Simulation summary

At the HSE03 level, digallium trisulfide (R3̄) shows a calculated band gap of 0.96 eV. Experiment gives Ga2S3 (α) a band gap of 3.42 eV (77 K, transmission and reflectivity).

According to revTPSS, manganese monoantimonide (P6₃/mmc) has a magnetic moment of 1.59 μB per atom. Measurements on it find a saturation moment per atom of 1.75 μB.

At the HSE06 level, lanarkite (Pb₂SO₅) shows a calculated smallest direct gap of 4.477 eV.

According to GFN1-xTB (tight binding), GeSi₇C₈ (P3m1) has a hole mass (harmonic mean over directions) of 0.956 m_e.

According to r2SCAN, InAlPAs (Pm) (+1.5% uniaxial strain along [010]) has a volume of 24.3 Å³ per atom.

At the PBE+D3(BJ) level, ilmenite-type MgSnO3 (R-3) shows an elastic constant C33 of 215.4 GPa, an elastic constant C44 of 69.27 GPa, a Poisson's ratio (Hill average) of 0.267, a longitudinal speed of sound in a polycrystal of 6.676 km/s, a transverse speed of sound in a polycrystal of 3.763 km/s and an elastic Debye temperature of 548.4 K.

At the r2SCAN level, Mn₂HgGe (Pmmm) shows a density of states within about 0.2 eV of the Fermi level of 0.667 states/eV per atom, a mean Fermi velocity of 3.939 10⁵ m/s, a spin polarisation near the Fermi level of -46.82 % and a largest spin moment on one atom of 3.627 μB.

According to PET-MAD-S 1.6+D3(BJ) (machine-learned potential), Cd3Hg2S3Se2 (R3m) (-1.5% biaxial strain in the (0001) plane) has a lowest optical phonon at the zone centre (negative if imaginary) of 16.58 cm⁻¹.

At the MACE-MPA-0 (machine-learned potential) level, tungstia (P4̄2₁m) (under uniaxial strain of +0.5% in the [110] direction) shows a volume of 14.5 Å³ per atom. In experiments on unstrained WO3 (P21/c), the volume is 13.22 Å³/atom (diffraction).

According to LDA, W₃MoS₄Te₄ (Pm) (under uniaxial strain of +3% in the [010] direction) has a volume of 21.4 Å³ per atom.

At the r2SCAN level, cubic LaAlO3 (Pm-3m) shows an electron effective mass of 0.55 electron masses.

At the MACE-MPA-0 (machine-learned potential) level, BaAl₂TiO₆ (P4/mmm) shows a lowest optical phonon at the zone centre (negative if imaginary) of -313.0 cm⁻¹.

According to GW (G0W0 from PBE), ZnTe (F-43m) (+2% biaxial strain in the (111) plane) has a calculated smallest direct gap of 1.668 eV. When unstrained ZnTe (sphalerite, F-43m) is measured, the band gap is 2.25 eV (at Γ).

At the PBEsol level, Ru4Co (R-3m) shows a calculated band gap of 0.00 eV.

At the PBEsol level, CaAgO2 (Cmme) (-1.2% uniaxial strain along [001]) shows a density of states within about 0.2 eV of the Fermi level of 0.189 states/eV per atom, an energy relative to the unstrained cell of 0.793 meV/atom and a uniaxial stress, positive in tension of -1.379 GPa.

According to PBEsol, W₂Mo₅CrN₈ (Pm) (under uniaxial strain of -2% in the [010] direction) has a volume of 9.6 Å³ per atom.

At the GW (G0W0 from PBE) level, B1 zinc monoxide shows a calculated band gap of 2.14 eV. Measurements on ZnO (phase not stated) find a band gap of 3.35 eV (bulk literature value).

According to revPBE+D3(BJ), Ga2AlBAs4 (Pm) (+0.75% uniaxial strain along [100]) has a hole mass (harmonic mean over directions) of 0.118 m_e.

At the PET-OMAD-S (machine-learned potential) level, RbAu₃NI (P3m1) shows a formation energy of 0.13 eV per atom.

At the SevenNet-l3i5 (machine-learned potential) level, Pd5GaAs (P4/mmm) (-1% uniaxial strain along [110]) shows a volume of 15.9 Å³ per atom.

According to GW (G0W0 from PBEsol), BeZn₃S₄ (P3m1) ((112̄0)-plane biaxial strain: +2%) has a calculated smallest direct gap of 3.506 eV.

At the HSE06@PBE level, a freestanding sheet of BiSbS₃ shows an ionization energy of 6.65 eV.

According to PBEsol, ScPb₂NbO₆ (Amm2) has a bulk modulus of 109 GPa.

At the PBEsol level, Ba₂TiZrO₆ (P4/mmm) (under uniaxial strain of +1% in the [100] direction) (remark: doubtful) shows a hole mass (harmonic mean over directions) of 1.281 m_e.